Calculations on ordered Ba0.5Ca0.5Ga2O4 in No. 44 with r2SCAN, of the electrons alone, at long wavelengths yield an index of refraction (n) of 1.822 and a linear birefringence of 0.043.
With HSE06, we obtain for ThOTe in No. 129 a calculated smallest valence-to-conduction band separation at the same k-point of 0.81 eV. Measurements on it find an optical gap of 1.45 eV (at an unstated temperature, by optical absorption, on a single crystal).
With phonons alone in r2SCAN, at 300 K, we obtain for YThP2 in R-3m a mean free path of conduction electrons at room temperature with the r2SCAN meta-GGA of 11.8 nm.
Calculations on Rb2AsP2 in No. 69 with r²SCAN yield a largest principal effective mass of holes of 1.667 mₑ, a splitting between the top two valence bands at the VBM of 1.07 eV and an electron Fermi surface complexity factor of 2.0.
Calculations on the niobium vanadium arsenide NbVAs in No. 189 with r2SCAN, from the Fermi surface yield a ⟨ωp⟩ of 1.86 eV.
Calculations on the sodium yttrium iodide NaYI3 in No. 182 with r2SCAN+rVV10, for the best-conducting or the mean polarisation yield a photon energy at which the interband ε2 reaches 1 for the best-conducting or the mean polarization of 4.66 eV and an energy of the lowest-lying plasmon mode for the most conducting or the mean polarization of 1.73 eV.
With optB86b-vdW, we obtain for Hg3IrF6 in P-31m a cell volume per atom of 16 Å³ per atom.
With r2SCAN+rVV10, we obtain for Cu3Au-type PtCu3 a cell volume per atom of 12 Å³ per atom.
With r2SCAN+rVV10, we obtain for YThTe4I in No. 38 a net spin moment of 0.0 μ_B/atom.
With r2SCAN+rVV10, we obtain for MgGe2As2S2 in P-3m1 a formation energy with respect to competing phases of 16 meV atom⁻¹.
With r2SCAN+rVV10, we obtain for intermetallic LiLa3Bi5 in No. 193 a cell volume per atom of 30 Å³ per atom.
With r²SCAN, we obtain for Rb3In3Te4I4 in No. 16 a formation enthalpy of -0.9 eV atom⁻¹.